V2Ca2O7 (No. 2) | HSE06 | volume: 13.3 Å³ per atom
Rb2BaSnTe4 (I-42m) | r2SCAN+rVV10 | volume: 39.1 Å³ per atom
Cu4Zr5 (No. 139) | r²SCAN | volume: 18.0 Å³ per atom
ordered Rb0.5Na0.5MoO2 (No. 194) | r2SCAN+U | volume: 13.2 Å³ per atom
CsAlO2 (Fd-3m) | r2SCANh | volume: 16.6 Å³ per atom [expt.: volume = 16.60 Å³/atom (diffraction)]
SnTi2O6 (No. 60) | r²SCAN | volume: 10.7 Å³ per atom
BiIn2K2As (No. 129) | r2SCAN+rVV10 | volume: 34.0 Å³ per atom
Ir3LaO6 (No. 12) | r²SCAN | volume: 13.7 Å³ per atom
Fe3Ni2 (R-3m) | r²SCAN | volume: 11.4 Å³ per atom
Os2IrSbTe5 (No. 62) | r²SCAN | volume: 23.6 Å³ per atom
U2Re2C3 (C2/m), no spin | r²SCAN | volume: 13.1 Å³ per atom
Ba2SnO2S2 (I4/mmm) | r2SCAN+rVV10 | volume: 20.7 Å³ per atom